Computed values

Q: What does PW91 give for Cd1 Mg2 O4 Zn1 (P4/mmm)?
A: The computed lowest direct band-gap energy E_dir is 2.357 eV.

Q: What does MACE-MPA-0 (machine-learned potential) give for Hg2AsCl (P3m1) (on the lattice of Cd2AsCl) (remark: without LO-TO splitting)?
A: The ω_max(Γ) is 186 1/cm.

Task: estimate the DFT (r2SCAN) result for Cs1 Fe1 Mo2 O8 (P3̄m1).
Answer: magnetization M 0.42 μ_B/atom

Task: estimate the LDA+SOC result for In1 S1 (P6₃/mmc) (pressurized to 2 GPa).
Answer: computed E_gap 0.63 eV
Measurements on In1 S1 (orthorhombic, Pnnm) at ambient pressure find a band gap of 2.11 eV (single crystal, 10 K, optical absorption).

Task: estimate the Vashishta (force field) result for ZB InP (ε_biax = +1.5% in the (001) plane) (remark: without LO-TO splitting).
Answer: ω_max(Γ) 310 1/cm
In experiments on unstrained InP (zinc blende (B3), F-43m), the highest zone-centre phonon is 306.9 cm⁻¹ (confocal micro-Raman).

Task: estimate the optB88-vdW result for H2 K1 Li1 Te2 (Pm) (-0.8% [001] uniaxial strain).
Answer: effective mass of electrons 0.52 m_0

Task: estimate the hybrid DFT (HSE06) result for Hf2 S3 Se3 Ti1 (Cm) (ε_biax = -1.5% in the (001) plane).
Answer: computed E_gap 0.72 eV

Task: estimate the DFT (PBE) result for rocksalt AlN (pressurized to 1.5 GPa).
Answer: computed E_gap 4.42 eV
As measured, AlN (wurtzite, P63mc) at ambient pressure has a band gap of 6.2 eV (300 K, direct).

Task: estimate the DFT (PBE) result for SnSi2 (P6/mmm).
Answer: near-Fermi-level density of states (DOS, window half-width ≈ 0.2 eV) 0.548 states/eV per atom and ⟨vF⟩ 10.99 10⁵ m/s

Q: What does DFT (PBE) give for C4 Li1 Pb2 (Amm2)?
A: The volume is 21.6 Å³/atom.

Task: estimate the PBE0 result for cubic SrTiO3 (Pm-3m) (+0.75% biaxial strain in the (111) plane).
Answer: computed E_gap 4.00 eV
As measured, unstrained SrTiO3 (cubic perovskite, Pm-3m) has a band gap of 3.2 eV.

Q: What does rev-vdW-DF2 give for SnPbSeTe (R3m) (-3.6% uniaxial strain along [0001])?
A: The average lateral strain is 1.277 %.

Task: estimate the MACE-MPA-0 (machine-learned potential) result for fluorite IrO2 (Fm-3m).
Answer: volume 10.0 Å³/atom
Measurements on IrO2 (P42/mnm) find a volume of 10.68 Å³/atom (diffraction).

Q: What does DFT (r2SCAN) give for Ca1 Cs1 F6 Mn1 (Imma)?
A: The maximum local spin moment is 3.720 Bohr magnetons.

Q: What does DFT (PBEsol) give for SnSeN2S (I-4m2) (-1% uniaxial strain along [110])?
A: The volume is 15.4 Å³/atom.

Q: What does DFT (r2SCAN) give for Cd1 Mg1 Te2 (P4/mmm) (-0.5% [001] uniaxial strain) (remark: without LO-TO splitting)?
A: The ω_max(Γ) is 148 1/cm.

Q: What does DFT (PBE) give for B3 AlP?
A: The volume is 20.9 Å³/atom.

Task: estimate the SevenNet-l3i5 (machine-learned potential) result for Ga1 O4 Sb1 (P3₁21).
Answer: bulk modulus K 22 GPa

Task: estimate the DFT (r2SCAN) result for Ag3Zn3Ge2 (Pmm2).
Answer: volumetric mass density 8.344 g/cm3, average distance from each atom to its closest neighbor 2.776 Å, lattice parameter a 4.595 Å, b lattice parameter 5.799 Å, c lattice constant 4.968 Å and ⟨dNN⟩ (Ge site, 12-fold coordination) 2.866 Å

Q: What does GFN1-xTB (tight binding) give for Ga3AlN4 (Pm) (-1.5% biaxial strain in the (001) plane)?
A: The strain energy per atom is 3.644 meV atom⁻¹ and the mean in-plane stress σ∥ (positive = tensile) is -3.104 GPa.

Q: What does DFT (LDA) give for Al2 Bi1 Ni4 Sb1 (Pm) (+0.5% [001] uniaxial strain)?
A: The first-shell Ni bond distance (max.) is 3.051 Å and the average lateral strain is -0.174 %.

Task: estimate the HSE06@PBE result for defect chalcopyrite ZnGa2Se4 (I-4) (+3% biaxial strain in the (001) plane).
Answer: computed E_gap 2.04 eV
As measured, unstrained ZnGa2Se4 (defect chalcopyrite, I-4) has a band gap of 2.2 eV (298 K, approximate).

Q: What does DFT (LDA) give for Au4 Bi1 In1 (R3) (remark: without LO-TO splitting)?
A: The ω_max(Γ) is 216 1/cm.

Task: estimate the DFT (PBEsol) result for Mo1 Si2 Zr1 (Pmm2).
Answer: volume 16.1 Å³/atom